Calculated properties

Formula; Space group; System; Functional; Remark; Result; experiment
Ti2VC2N; #107; -; PET-OMat-S (machine-learned potential); -; compression modulus 265 GPa; -
ordered BaSe0.75S0.25; #221; -; DFT-PBEsol; -; static relative permittivity 14.7; -
KF; #225; -; PBE+D3(BJ); -; mean atomic volume 19.2 Å³ per atom; volume = 19.11 Å³/atom (diffraction)
GaBNAs; #187; -1% biaxial strain in the (0001) plane; PBE+D3(BJ); doubtful; strain perpendicular to the (0001) plane 0.081 %; -